## NiAs-type MnSe [P63/mmc]
HSE06 results
calculated min. direct gap: 2.507 eV
largest atomic spin magnetic moment: 4.401 Bohr magnetons
lab value: MnSe (F-43m): band gap = 3.4 eV (film)

## rhombohedral KYS₂ [R-3m], ε_[11-20] = +1.5%, uniaxial
LDA results
calculated min. direct gap: 2.852 eV

## rhombohedral CaPbF₄ [R-3m], biaxially strained by -2% in the (0001) plane
PBE results
calculated min. direct gap: 4.926 eV

## CsCl-type RbCl, biaxially strained by +1% in the (111) plane
HSE06 results
calculated min. direct gap: 6.125 eV
lab value: unstrained RbCl (Fm-3m): band gap = 8.3 eV